Q: What does revTPSS give for Ac2HfN2Te2 in I4/mmm?
A: The volume is 24 Å³ per atom.

Task: estimate the DFT (r2SCAN) result for Au2SiS2Se in Imm2 (remark: doubtful: it relaxed to a cell whose proportions differ from the given one's by over 8%).
Answer: volume 23 Å³ per atom

Task: estimate the r2SCAN+SOC result for Ti3VSiC2 in Cmcm.
Answer: volume 12 Å³ per atom

Task: estimate the hybrid DFT (HSE06) result for FrCs3H4O4 in P1 (P1 order with 50% unlike pairs).
Answer: volume 20 Å³ per atom

Q: What does DFT (r2SCAN) give for Zr5FeZn4 in P4/mmm?
A: The volume is 18 Å³ per atom.

Q: What does DFT (PBEsol) give for Pb2TiBiSe6 in R-3 ((0001)-plane biaxial strain: -2%)?
A: The volume is 27 Å³ per atom.

Task: estimate the Stillinger-Weber (force field) result for CdZn2Te3 in P3m1.
Answer: volume 30 Å³ per atom

Q: What does MACE-MPA-0 (machine-learned potential) give for Ti4AuAsO2 in P-6m2 (remark: doubtful: it relaxed to a cell whose proportions differ from the given one's by over 8%)?
A: The volume is 13 Å³ per atom.

Q: What does hybrid DFT (HSE06) give for Mg2BeCd3Se6 in P3m1?
A: The volume is 26 Å³ per atom.

Task: estimate the DFT (PBEsol) result for Sn3Bi in I-42d.
Answer: volume 28 Å³ per atom

Task: estimate the r2SCAN+rVV10 result for CAsF5N2OTe2 in P21/c.
Answer: volume 16 Å³ per atom

In the lab, unstrained TaSe2 (P63/mmc) shows a volume of 21.67 Å³/atom (diffraction).
Q: What does r2SCAN+D3(BJ) give for 6R-tantalum(IV) selenide ((0001)-plane biaxial strain: +1%)?
A: The volume is 22 Å³ per atom.

Q: What does SevenNet-l3i5 (machine-learned potential) give for CeIr3B in Pm-3m?
A: The volume is 16 Å³ per atom.

Q: What does HISS give for Mg4Pt2PdCu in R-3m?
A: The volume is 16 Å³ per atom.

Q: What does LAK give for Pb3SiO in Pm-3m?
A: The volume is 26 Å³ per atom.

Task: estimate the MACE-MPA-0 (machine-learned potential) result for Mn3FeV2Al2 in Fmmm.
Answer: volume 12 Å³ per atom

Measurements on unstrained TiB (Pnma) find a volume of 10.67 Å³/atom (diffraction).
Q: What does SevenNet-l3i5 (machine-learned potential) give for TiB in Pnma (+3% uniaxial strain along [100])?
A: The volume is 11 Å³ per atom.

Task: estimate the MS-B86bl result for Ti5Mo3 in P4/mmm.
Answer: volume 16 Å³ per atom

Q: What does PET-OMat-S (machine-learned potential) give for LaCu2Ga2 in P4/nmm?
A: The volume is 19 Å³ per atom.

Task: estimate the DFT (PBEsol) result for CdPbSeTe in P4/nmm.
Answer: volume 28 Å³ per atom

Q: What does DFT (PBEsol) give for Fe4TiSi3 in P4/mmm ((001)-plane biaxial strain: -2%)?
A: The volume is 10 Å³ per atom.

Q: What does OFR2 give for YAlCO in P63mc?
A: The volume is 13 Å³ per atom.

Task: estimate the PET-OMat-S (machine-learned potential) result for Co4PtPd2Ni3 in P4mm (external pressure of 5 GPa).
Answer: volume 12 Å³ per atom

Q: What does DFT (PBEsol) give for Mo2Al3 in I4/mmm (at 4.5 GPa)?
A: The volume is 15 Å³ per atom.